Computed values

Compound	Space group	System	Method	Result	measured
chalcopyrite AgGaS2	I-42d	at 2 GPa	HSE06	calculated minimum direct band gap 2.270 eV	AgGaS2 (I-42d) at ambient pressure: band gap = 2.73 eV
TiNbS4	No. 65	-	PBEsol	ΔE_f -1.11 eV/atom	-